First-principles data

We ran PBEsol on the (001) orthorhombic Ti2Pd3 surface (space group Cmcm) (4.6 Å film) and found that its avg. NN distance rNN is 2.514 Å, its film thickness (nucleus to nucleus) is 2.242 Å and its shortest interatomic distance is 2.502 Å.

When the (11-20) trigonal InGaN2 surface (space group P3m1) (8.4 Å film) is calculated with HSE06@PBE, the computed minimum vertical band gap is 1.678 eV. In experiments on In0.5Ga0.5N (alloy, wurtzite, P63mc), the band gap is 1.75 eV (film, 295 K, optical absorption).

We ran vdW-DF on a sheet of HfZrS4 (space group P21/m) (2 layers) and found that its ionization potential is 6.37 eV.

When F substituting for O (next to 2 Ru and 1 W) in orthorhombic RuWO5 (space group Amm2) (5% F) is calculated with PBEsol, the lattice parameter a is 3.732 Å, the unit-cell edge length b is 3.921 Å, the unit cell dimension c is 12.35 Å, the mean dopant–neighbour distance over the 3 closest atoms is 2.140 Å and the change in average atomic volume is 0.832 %.